Ga5N2PAs2 [R3m], (11-20) facet, 5.5 Å thick by WC (remark: doubtful: it includes the strain energy of another functional's geometry) → E_surf 0.59 J m-2
Au8In2Ge [Immm], (001) surface, 5.9 Å film by LDA (remark: doubtful) → near-Fermi-level density of states (DOS, window half-width ≈ 0.2 eV) 0.331 states/eV per atom
Hf5S2Se6Te2 [P3m1], neutral Se vacancy (site 1 of 6), 45-atom cell, from the pure elements by rVV10 → ΔE_f 3.62 eV
SrPdSi3 [I4mm] by r2SCAN → lattice parameter along the a axis 4.300 Å; vs experimental value: a = 4.296 Å (X-ray powder diffraction)
ZnInSn [F-43m], Al substituting for Zn, 1 in 8 by HSE06 → ΔE_sub 0.17 eV
RhSn2 [Fm-3m], (311) facet, 11.4 Å thick by HSE12s (remark: doubtful: it includes the strain energy of another functional's geometry) → E_surf 1.15 J m-2
ScIr2Ga4 [R-3m], (0001) surface, 6.9 Å film by vdW-DF-cx (remark: doubtful: it includes the strain energy of another functional's geometry) → E_surf 1.62 J m-2
Zn3InAlSe6 [R3] by DD-RSH-CAM → computed maximum gap around the Fermi energy 2.741 eV, computed ε(lowest unoccupied) − ε(highest occupied) 2.741 eV
hexagonal WC [P-6m2] by TM → near-Fermi-level density of states (DOS, window half-width ≈ 0.4 eV) 0.152 states/eV per atom
Ba2InSnAs [P21/m] by MACE-MPA-0 (machine-learned potential) → enthalpy of formation -0.72 eV/atom
VTa2NbC4 [R3m], (11-20) facet, 7.7 Å thick by PET-MAD-S 1.6 (machine-learned potential) → E_surf 3.52 J m-2
WRuB4 [P-6m2], (11-20) facet, 7.3 Å thick by r2SCAN → near-Fermi-level density of states (DOS, window half-width ≈ 0.2 eV) 0.461 states/eV per atom
Ag2GaBS4 [I-4], (100) surface, 5.5 Å film by PET-MAD-S 1.6 (machine-learned potential) → E_surf 0.56 J m-2
Ta2TiSi2C5 [P3m1], N on the C site (N_C) (next to 4 Si), 1 out of 15 by r²SCAN+SOC → near-Fermi-level density of states (DOS, window half-width ≈ 0.4 eV) 0.361 states/eV per atom
KTlInTiCl6 [R3] by PBEsol → bulk modulus K 16 GPa
Ni3GeSi, (11-20) film, thickness ≈ 8 Å, indices referred to the ordered cell, Pd substituted for the outermost Ge by PBEsol → near-Fermi-level density of states (DOS, window half-width ≈ 0.2 eV) 0.766 states/eV per atom
NaTaN2 [I-42d], (110) surface, 11.3 Å film by HISS → computed energy band gap 2.37 eV
SrIn5 [P6/mmm], (10-10) facet, 4.5 Å thick by HSEsol (remark: doubtful: it includes the strain energy of another functional's geometry) → E_surf 0.67 J m-2
TeS2 [C2], sheet, 1 layer by rev-vdW-DF2 (remark: doubtful: it relaxed to a cell whose proportions differ from the given one's by over 8%) → E_vac − E_CBM 4.13 eV
Zr2Sn [Pnma], neutral Sn-on-Zr antisite defect (Sn_Zr) (site 2 of 2), 24-atom simulation cell by WC → near-Fermi-level density of states (DOS, window half-width ≈ 0.4 eV) 0.795 states/eV per atom
Ti4AlN3 [P63/mmc], Fe on the Ti site (Fe_Ti) (6-fold site), x_Fe = 4.17% by GAM (remark: doubtful: the moment doesn't fit the electron count, so bands are partly filled on this k-mesh) → computed ε(lowest unoccupied) − ε(highest occupied) 0.000 eV
InBi, (010) film, thickness ≈ 8 Å, indices referred to the ordered cell, Tl substituted for the outermost In by WC → work function Φ 4.20 eV
Ba4Au2AsP [P2/m], Cd on the Au site (Cd_Au) (site 1 of 2), 1 out of 8 by HSE06 → computed maximum gap around the Fermi energy 0.935 eV, computed ε(lowest unoccupied) − ε(highest occupied) 0.000 eV
TaNb6Mo2 [C2/m] by HSE06 (remark: doubtful: it includes the strain energy of another functional's geometry) → enthalpy of formation -0.08 eV/atom
FrZnAs [P-6m2] by r2SCAN → lattice parameter along the a axis 4.262 Å, c-axis length 6.053 Å
HfTi2N2 [Immm], (100) surface, 9.3 Å film by HSE06 → near-Fermi-level density of states (DOS, window half-width ≈ 0.2 eV) 0.381 states/eV per atom
Hf3Zr3C2N4 [P3m1], O on the C site (O_C) (next to 6 Zr), 1 out of 6 by r2SCAN → lattice parameter along the a axis 3.249 Å, c-axis length 15.89 Å, average nearest-neighbor distance at the 6-coordinate dopant site 2.374 Å, atomic volume change ΔΩ/Ω_0 -0.498 %
ScInN2 [P3m1], (11-20) facet, 8.9 Å thick by PBEsol → E_surf 1.54 J m-2
Mo3S5Te [Cm], sheet, 1 layer by r²SCAN+D3(BJ) → cleaving energy 0.44 J m-2
RuNi2Cu [P-6m2], (11-20) facet, 3.8 Å thick by PBEsol → near-Fermi-level density of states (DOS, window half-width ≈ 0.2 eV) 1.536 states/eV per atom, spin polarisation near the Fermi level -35.89 %, maximum spin magnetic moment on a single atom 0.481 μB
La3ZnO [Imma] by LDA → near-Fermi-level density of states (DOS, window half-width ≈ 0.4 eV) 0.684 states/eV per atom
SrPdTe [I41md], (110) facet, 4.7 Å thick by optB88-vdW (remark: doubtful: it includes the strain energy of another functional's geometry) → E_surf 0.64 J m-2